compound & space group & system & method & atomic volume [A^3/atom] & experiment \\
\hline
MgHg$_{2}$S$_{3}$ & Imm2 & - & HSE06 & 24.8 & - \\
MoAg & Pm$\bar{3}$m & - & r²SCAN & 16.4 & - \\
Rh$_{4}$NiMn$_{5}$ & P3m1 & - & r²SCAN & 14.2 & - \\
C$_{18}$H$_{12}$F$_{4}$ & P$\bar{1}$ & - & r2SCAN+rVV10 & 9.7 & volume = 10.41 Å³/atom (183 K, diffraction) \\
ordered CoSi$_{0.5}$Ge$_{0.5}$ & Cm & - & r²SCAN & 12.2 & - \\
VMoF$_{6}$ & R$\bar{3}$ & - & PBEsol & 13.2 & - \\
TaGeW$_{2}$Si$_{2}$ & Amm2 & under an applied pressure of 15 GPa & PBEsol & 14.0 & - \\
Ba$_{3}$Ni$_{2}$O$_{6}$ & I4/mmm & - & r²SCAN & 14.9 & - \\
V2In & Cmcm & - & r²SCAN & 15.8 & - \\
ScNi$_{2}$Pt$_{2}$Au & Imm2 & +1.6% (001) biaxial strain & HSE06 & 15.2 & - \\
ZrS$_{2}$ & P6$_{3}$mc & +0.5% (0001) biaxial strain & SCAN+rVV10 & 23.4 & - \\
CoInCu$_{4}$ & Pm & - & MACE-MPA-0 (machine-learned potential) & 13.4 & - \\